Calculated properties

Fe5NiGa2 (I4/mmm), -3% biaxial strain in the (100) plane; CHGNet 0.3.0 (machine-learned potential); strain energy per atom: 13.44 meV/atom; avg. in-plane stress (+ = tension): -6.102 GPa
orthorhombic Co₂Al₂PbSi (cobalt aluminum lead silicide) (Imma, orthorhombic); DFT-HSE06; net magnetic moment μ: 0.22 μB per atom
tetragonal CoRhSi₄ (cobalt rhodium silicide) (I422, tetragonal); MS2; density of electronic states g(E) within roughly 0.4 eV on either side of the Fermi level: 0.327 states/eV per atom
Al₂MgO₄ spinel, under uniaxial strain of +2% in the [110] direction, other dimensions fixed; DFT-PBEsol; lowest zone-center optical phonon frequency (negative if imaginary): 249.9 1/cm; average ε∞: 3.136; long-wavelength refractive index n∞ averaged over polarisation directions: 1.771 [measured: unstrained Al2MgO4 (Fd-3m): electronic permittivity 2.77 (300 K, infrared reflectance); unstrained Al2MgO4 (cubic spinel, Fd-3m): refractive index 1.72 (ceramic)]
rhombohedral AcGaF₆ (actinium gallium fluoride) (R3̄m, rhombohedral); DFT-PBEsol; volume: 12.7 Å^3/atom
cubic Mg₂C (magnesium carbide) (Fm3̄m, cubic), (001) biaxial strain, ε = -1.5%; r2SCAN+D4; strain energy per atom: 5.765 meV/atom; avg. in-plane stress (+ = tension): -4.818 GPa
monoclinic Al₃NPAs (Cm, monoclinic); DFT-r2SCAN; length of lattice vector a: 12.18 Å; unit-cell edge length b: 3.643 Å; unit-cell parameter c: 5.097 Å; mass per unit volume: 3.246 g cm⁻³; average nearest-neighbor distance: 2.082 Å; average distance between As and its 4 nearest neighbours: 2.415 Å
rhombohedral TlBiS₂ (thallium bismuth sulfide) (R3̄m, rhombohedral); mBEEF; volume: 27.7 Å^3/atom [measured: volume 26.59 Å³/atom (295 K, diffraction)]